Simulation summary

## In2Pd3La (space group P6_3/mmc, No. 194)
r2SCAN+SOC results
D(E) averaged from about 0.4 eV below to about 0.4 eV above EF: 0.497 states/eV per atom

## Ag6GeSO8 (space group I4_1/amd, No. 141)
DFT (PBEsol) results
average volume per atom: 13.6 Å^3/atom
experiment: volume = 14.42 Å³/atom (diffraction)

## Cu2AgAu (space group Pmmm, No. 47), neutral point defect Ag_Cu, 32-atom cell, from the pure elements
SevenNet-l3i5 (machine-learned potential) results
formation enthalpy: 0.13 eV

## hafnium oxide (space group Pmn2_1, No. 31), (100) surface plane, 3.4 Å film
HSE12s results
calculated energy band gap: 5.89 eV
experiment: bulk HfO2 (monoclinic, P21/c): band gap = 6.0 eV (approximate)

## In3Al4As4Sb3 (space group Cm)
r2SCAN0 results
calculated largest eigenvalue gap in the neighborhood of the Fermi level: 1.181 eV
calculated energy separation between the highest filled and lowest empty states: 1.181 eV

## Au4Ni (space group I4/m, No. 87), (110) surface plane, 4.5 Å film
EAM (force field) results
specific surface energy: 1.24 J m⁻²

## Ca2GeP2 (space group Cmc2_1, No. 36), (100) surface plane, 5.7 Å film
DFT (PBEsol) results
work function Φ: 3.36 eV

## Sr2O5I (space group C2, No. 5), (100) surface plane, 13.6 Å film
MS0 results
calculated energy band gap: 0.00 eV

## alpha-As2Te3 (space group C2/m), Pt substituting for As (6-fold site), 1 in 12
HSE06+D3(BJ) results
remark: doubtful: it includes the strain energy of another functional's geometry
ΔE_sub: -0.58 eV

## Rh2ZrHf3 (space group P4/mmm, No. 123), (110) surface plane, 6.9 Å film
r2SCAN+D3(BJ)+SOC results
D(E) averaged from about 0.2 eV below to about 0.2 eV above EF: 0.792 states/eV per atom

## Ga6InAlTe6Se2 (space group Cm, No. 8)
PET-OMat-S+D3(BJ) (machine-learned potential) results
formation energy per atom: -0.37 eV atom⁻¹

## Cu2GeS3 (space group Imm2), Cl substituting for S (next to 3 Cu and 1 Ge), 1 in 15
r2SCAN+D3(BJ)-ATM results
D(E) averaged from about 0.4 eV below to about 0.4 eV above EF: 0.217 states/eV per atom

## Li4SSe (space group P4/mmm), (101) surface, 10.0 Å film
DFT (PBEsol) results
specific surface energy: 0.35 J m⁻²

## VZnO3 (space group Cmcm, No. 63), (010) surface plane, 5.1 Å film
HSE06 hybrid DFT results
CBM depth below vacuum: 4.05 eV

## Sn4AuPd6Cu (space group P-3m1, No. 164), point defect Mg_Au, 1 in 4
PET-OMAD-S (machine-learned potential) results
ΔE_sub: -1.01 eV

## NiZr4Ge (space group I422, No. 97), point defect As_Ge, 1 in 4
r2SCAN meta-GGA results
D(E) averaged from about 0.4 eV below to about 0.4 eV above EF: 1.030 states/eV per atom

## FeNi3 (space group P6_3/mmc, No. 194), point defect Al_Fe, 1 in 6
DFT (PBEsol) results
lattice constant a: 4.946 Å
unit cell dimension c: 4.018 Å
average distance from the impurity site to the 12 nearest atoms: 2.488 Å
change in average atomic volume: 0.367 %

## Al2B2N3As (space group Cm, No. 8), (010) surface plane, 6.6 Å film
PET-OMAD-S (machine-learned potential) results
specific surface energy: 1.08 J m⁻²

## ZnMgTe2 (space group Pmn2_1, No. 31)
r2SCAN meta-GGA results
average volume per atom: 31.0 Å^3/atom

## Rb2TeO2F4 (space group I4/m, No. 87), neutral point defect V_F, 36-atom cell
HSE06 hybrid DFT results
calculated largest eigenvalue gap in the neighborhood of the Fermi level: 2.499 eV
calculated energy separation between the highest filled and lowest empty states: 2.499 eV
M_tot per cell: 1 μB
highest spin moment of any atom: 0.306 μB

## iridium trifluoride (space group R-3c, No. 167), (10-10) surface plane, 7.1 Å film
DFT (PBEsol) results
CBM depth below vacuum: 6.06 eV

## Ta2Si (space group I4/mcm), Pt substituting for Si, 1 in 8
r2SCAN meta-GGA results
D(E) averaged from about 0.4 eV below to about 0.4 eV above EF: 0.546 states/eV per atom

## β-indium monoselenide (space group P6_3/mmc, No. 194), point defect Au_Se, 1 in 16
rev-vdW-DF2 results
remark: doubtful: the moment doesn't fit the electron count, so bands are partly filled on this k-mesh
calculated largest eigenvalue gap in the neighborhood of the Fermi level: 0.530 eV
calculated energy separation between the highest filled and lowest empty states: 0.000 eV
experiment: undoped InSe (P63/mmc): band gap = 1.28 eV

## Al3GaAs4 (space group I-42m, No. 121), point defect Sn_Al (site 1 of 2), 1 in 15
r2SCAN meta-GGA results
lattice constant a: 5.695 Å
unit cell dimension c: 11.40 Å
average distance from the impurity site to the 4 nearest atoms: 2.611 Å
change in average atomic volume: 1.193 %

## Al2BaSe2Te2 (space group Cccm, No. 66)
mBEEF results
average volume per atom: 34.0 Å^3/atom

## ZnCo2Y (space group R3m, No. 160)
DFT (PBEsol) results
elastic tensor component C12: 80.76 GPa
elastic tensor component C13: 58.81 GPa
elastic tensor component C33: 132.8 GPa
elastic tensor component C44: 37.23 GPa
highest spin moment of any atom: 1.259 μB
Poisson's ratio νH in the Hill approximation: 0.299

## NiCo5Rh (space group R3m, No. 160)
PET-OMat-S (machine-learned potential) results
average volume per atom: 11.4 Å^3/atom

## Ni3GaC (space group R-3m)
HSE06 hybrid DFT results
average volume per atom: 10.4 Å^3/atom

## HfV2MoO10 (space group Pmn21)
r2SCAN meta-GGA results
lattice constant a: 5.591 Å
lattice parameter b: 11.95 Å
unit cell dimension c: 7.031 Å

## AlCuPt2 (space group P4/mmm, No. 123), point defect Sn_Cu, 1 in 8
HSE06 hybrid DFT results
D(E) averaged from about 0.4 eV below to about 0.4 eV above EF: 0.174 states/eV per atom

## Pb8S5Se3 (space group P2/m), Br substituting for Se (site 1 of 2), 1 in 6
DFT (PBEsol) results
calculated energy separation between the highest filled and lowest empty states: 0.000 eV

## Sn2Pd9Hf (space group P4/mmm, No. 123), neutral point defect V_Pd (site 1 of 4), 24-atom cell, from the pure elements
DFT (PBEsol) results
formation enthalpy: 2.35 eV